Computed values

Calculations on the Mn-Rh-Ir compound Mn₂Rh₃Ir₃ (space group Pmmm) with r2SCAN meta-GGA yield an EFG Vzz (Mn) of -1.02 ×10²¹ V/m², an EFG asymmetry parameter η at the Mn site of 0.63, an abs(CQ) for Mn of 8.12 MHz and a highest-frequency Mn NQR line of 2.28 MHz.

Calculations on Y3Mg3CuAgAu (space group P-6) with r2SCAN meta-GGA yield a 5d-projected electron count per Au site in the occupied bands of 9.6 and an occupied Au 5d band center relative to the Fermi level of -5.21 eV.

With r2SCAN+U+rVV10, we obtain for the cesium manganese iodide Cs₂MnI₅ (space group P4/mmm) a Mn-projected spin moment magnitude from a calculation with spin-orbit coupling of 4.40 Bohr magnetons and a spin contribution to the total magnetic moment with SOC of 4.16 μB per formula unit.

With r2SCAN meta-GGA, we obtain for the Nb-Rh-Ga compound NbRhGa (space group P6̄2m) a niobium 4d density of states at the Fermi energy per eV per niobium atom of 0.72, a rhodium 4d density of states at the Fermi energy per eV per rhodium atom of 0.46, a gallium 4s density of states at the Fermi energy per eV per gallium atom of 0.014 and a gallium 4p density of states at the Fermi energy per eV per gallium atom of 0.26.

With r2SCAN meta-GGA, we obtain for the Ga-Sn compound GaSn (space group Cmcm) a N(EF) with SOC of 0.44 per eV per atom.

Calculations on Ti8Sn2Bi (space group C2/m) with r2SCAN meta-GGA yield a distance between nearest titanium atoms of 2.77 Å, a Ti–Sn nearest-neighbor distance of 2.79 Å and a Ti–Bi nearest-neighbor distance of 2.85 Å.

Calculations on EuFe2P2 (space group I4/mmm) with r2SCAN meta-GGA yield a theoretical bandgap of 0.00 eV. As measured, it has a band gap of 0 eV (metallic, no gap).

Calculations on the gadolinium iron gallium sulfide Gd₃FeGaS₇ (space group P6₃) with r2SCAN meta-GGA yield a me* of 5.50 m₀.

Calculations on the V-W-Al compound VW₂Al (space group Ama2) with r2SCAN meta-GGA yield a 400–700 nm absorption cross section per volume of a sphere in water in the small-particle limit of 9.5 μm²/μm³ and a 700–1350 nm absorption cross section per volume of a sphere in water in the small-particle limit of 3.4 μm²/μm³.

With r2SCAN meta-GGA, we obtain for MgV4Ru5 (space group P4/mmm) a DOS at EF of 0.74 per eV per atom.

Calculations on Na₄CdSi₂Se₆ (space group C2) with r2SCAN meta-GGA yield a ΔE(VB1–VB2) of 0.06 eV.

Calculations on the lanthanum nickel silver silicide La₃Ni₂Ag₂Si₄ (space group Immm) with r2SCAN meta-GGA yield a bulk resistivity times mean free path along the axis where the product is largest of 37.2 ×10⁻¹⁶ Ω m².

With r2SCAN+rVV10, we obtain for the cesium cerium thorium sulfide Cs₃Ce₂ThS₆ (space group C2/m) a Ce-projected spin moment magnitude from a calculation with spin-orbit coupling of 1.06 Bohr magnetons.

With r2SCAN meta-GGA, we obtain for the Ba-Mg compound BaMg₄ (space group I4/mmm) a spectral reflectance R(λ) at 450 nm of 72 %, a spectral reflectance R(λ) at 550 nm of 72 %, a spectral reflectance R(λ) at 633 nm of 73 % and a spectral reflectance R(λ) at 650 nm of 73 %.

With HSE06 hybrid DFT, we obtain for the sodium zirconium fluoride Na₂ZrF₆ (space group P2₁/c) a theoretical direct band gap of 8.79 eV and a theoretical band gap with SOC of 8.79 eV.

With r2SCAN+U+rVV10, we obtain for KLi2TiCl6 (space group P-1) an EFG Vzz (K) of -1.56 ×10²¹ V/m², an EFG asymmetry parameter η at the K site of 0.06, an abs(CQ) for K of 2.28 MHz, a highest-frequency K NQR line of 1.14 MHz, an EFG Vzz (Li) of 0.011 ×10²¹ V/m² and an EFG asymmetry parameter η at the Li site of 0.09.

Calculations on La2MnIr3Si4 (space group P-4m2) with r2SCAN meta-GGA yield a volume per atom of 17.8 Å^3/atom.

Calculations on the Nb-Pt-Cu compound Nb₅Pt₄Cu (space group P4/mmm) with r2SCAN meta-GGA yield a bulk resistivity times mean free path along the axis where the product is largest of 17.0 ×10⁻¹⁶ Ω m².

With r2SCAN+rVV10, we obtain for C₇H₇N₃O (space group P2₁/c) a convex hull distance ΔE_hull of 264 meV atom⁻¹, a cohesion energy of 4.94 eV per atom and a density ρ of 1.54 g cm⁻³.

With r2SCAN+rVV10, we obtain for the lithium thallium silver selenide LiTl₂AgSe₄ (space group I4̄) a theoretical direct band gap of 0.36 eV and a theoretical band gap with SOC of 0.29 eV.

Calculations on C₁₄H₂₈CuN₂O₁₂S₂ (space group P1̄) with r2SCAN+rVV10 yield a magnetic moment on the copper atom of 0.75 Bohr magnetons.

With r2SCAN meta-GGA, we obtain for Ta₆CN (space group P3̄1c) an EFG Vzz (N) of 0.08 ×10²¹ V/m², an EFG asymmetry parameter η at the N site of 0.00, an abs(CQ) for N of 0.040 MHz and a highest-frequency N NQR line of 0.030 MHz.

Calculations on NaYb(SO4)F (space group C2/c) with r2SCAN meta-GGA yield a formation energy per atom of -2.41 eV per atom.

Calculations on the Sc-Ag-Zn compound Sc₂AgZn₃ (space group Pmm2) with r2SCAN meta-GGA yield an ε″ (interband, 0.5 eV) of 72, an ε″ (interband, 0.75 eV) of 48, an ε″ (interband, 1 eV) of 27, an ε″ (interband, 1.25 eV) of 24, an ε″ (interband, 1.5 eV) of 18 and an ε″ (interband, 2 eV) of 10.